Computed values

Q: What does PBE+D3(BJ) give for triclinic Zn4SiGe3N8 (space group P1) (uniaxially strained by +2.4% along [010])?
A: The conduction-band effective mass is 0.23 m_0.

Q: What does optB88-vdW give for hexagonal MoSeTe (space group P-6m2)?
A: The conduction-band effective mass is 0.72 m_0.

Q: What does GGA-PBEsol give for orthorhombic ordered Hf0.25Ti0.75O2 (space group Cmmm) (remark: doubtful)?
A: The conduction-band effective mass is 0.99 m_0.

Q: What does MS2 give for CuGaSSe (space group Pmm2) (remark: doubtful: the gap is so narrow that the bands may be inverted)?
A: The conduction-band effective mass is 0.07 m_0.

Q: What does GGA-PBEsol give for monoclinic Sn2GeSi3N8 (space group Pm) (ε_biax = +2.25% in the (001) plane)?
A: The conduction-band effective mass is 0.30 m_0.

Task: estimate the PBE+D3(BJ) result for monoclinic CuKH2O2 (space group C2) (at a pressure of 2.5 GPa).
Answer: conduction-band effective mass 0.81 m_0

Q: What does r²SCAN give for monoclinic La2Y3LuO9 (lanthanum yttrium lutetium oxide) (space group Cm)?
A: The conduction-band effective mass is 1.19 m_0.

Task: estimate the rev-vdW-DF2 result for tetragonal TiPbO3 (space group P4mm) (remark: doubtful).
Answer: conduction-band effective mass 0.82 m_0

Task: estimate the GGA-PBEsol result for monoclinic NbTaAs2O10 (space group Pm).
Answer: conduction-band effective mass 0.40 m_0

Q: What does GGA-PBEsol give for 9R-BaGeO3 (space group R-3m)?
A: The conduction-band effective mass is 0.32 m_0.

Task: estimate the WC result for trigonal PbCdS2 (lead cadmium sulfide) (space group P3m1) (at a pressure of 2 GPa).
Answer: conduction-band effective mass 0.39 m_0

Q: What does GGA-PBE give for tetragonal MgMnF4 (magnesium manganese fluoride) (space group P4/mmm)?
A: The conduction-band effective mass is 0.48 m_0.

Task: estimate the PBE+D3(BJ) result for orthorhombic ordered Sn0.75Si0.25O2 (space group Cmmm) (ε_biax = +3% in the (100) plane) (remark: doubtful: the gap is so narrow that the bands may be inverted).
Answer: conduction-band effective mass 0.13 m_0

Task: estimate the PBE+D3(BJ) result for trigonal Ag3AuI4 (silver gold iodide) (space group P3m1).
Answer: conduction-band effective mass 0.19 m_0

Q: What does GGA-PBEsol give for cubic MgCdGa4O8 (magnesium cadmium gallium oxide) (space group F-43m)?
A: The conduction-band effective mass is 0.24 m_0.

Task: estimate the GGA-PBEsol result for tetragonal GaScB2N4 (space group P-42m) (uniaxially strained by -0.8% along [110]).
Answer: conduction-band effective mass 1.15 m_0

Q: What does WC give for tetragonal CaSnZr2O6 (calcium tin zirconium oxide) (space group P4/mmm)?
A: The conduction-band effective mass is 0.70 m_0.

Task: estimate the GFN1-xTB (tight binding) result for trigonal ordered WS0.25Se1.75 (space group P3m1).
Answer: conduction-band effective mass 0.70 m_0

Q: What does GGA-PBE give for orthorhombic TiHfSrBaO6 (space group Pmm2)?
A: The conduction-band effective mass is 0.70 m_0.

Q: What does GGA-PBE give for trigonal MgPbSSe (space group P3m1)?
A: The conduction-band effective mass is 0.44 m_0.

Task: estimate the GGA-PBEsol result for Zn6S2Se3Te (space group P3m1) (+1.5% shear strain between [0001] and [1-100]) (remark: doubtful: the gap is so narrow that the bands may be inverted).
Answer: conduction-band effective mass 0.11 m_0

Q: What does GGA-PBE give for hexagonal Cd2InGaO5 (cadmium indium gallium oxide) (space group P63/mmc) (ε_biax = -0.8% in the (10-10) plane) (remark: doubtful: the gap is so narrow that the bands may be inverted)?
A: The conduction-band effective mass is 0.10 m_0.

Task: estimate the GGA-PBE result for trigonal Zn2Cd2S3Se (space group P3m1) (same cell size and shape as Mg2Zn2S3Se).
Answer: conduction-band effective mass 0.14 m_0

Q: What does r²SCAN give for trigonal Be3Cd3S5Se (space group P3m1) (+2% [0001] uniaxial strain, lateral dimensions fixed)?
A: The conduction-band effective mass is 0.27 m_0.

Task: estimate the rev-vdW-DF2 result for W2S3Te (space group Imm2) (+1% uniaxial strain along [100]) (remark: doubtful: the gap is so narrow that the bands may be inverted).
Answer: conduction-band effective mass 0.43 m_0

Task: estimate the PBE+rVV10L result for monoclinic SnPbBr4 (tin lead bromide) (space group P2/m).
Answer: conduction-band effective mass 0.39 m_0

Task: estimate the PBE+D3(BJ) result for trigonal WSeS (space group P-3m1) (uniaxially strained by -1.2% along [1-100]).
Answer: conduction-band effective mass 0.47 m_0

Task: estimate the LDA result for monoclinic SbB5N6 (space group Cm) (same cell size and shape as AlB5N6).
Answer: conduction-band effective mass 0.97 m_0

Q: What does GGA-PBEsol give for monoclinic MgHfTa2O8 (magnesium hafnium tantalum oxide) (space group P2)?
A: The conduction-band effective mass is 1.23 m_0.

Task: estimate the GGA-PBEsol result for BAlN2 (space group P-4m2).
Answer: conduction-band effective mass 0.43 m_0

Q: What does RPBE give for a sheet of InGe2SbS5?
A: The conduction-band effective mass is 0.25 m_0.

In the lab, BiTeCl (P63mc) shows an electron mass of 0.191 m_e (doped, in the basal plane, Shubnikov-de Haas oscillations).
Task: estimate the rVV10 result for BiTeCl (space group P63mc) (+1.5% uniaxial strain along [0001], other dimensions held).
Answer: conduction-band effective mass 0.19 m_0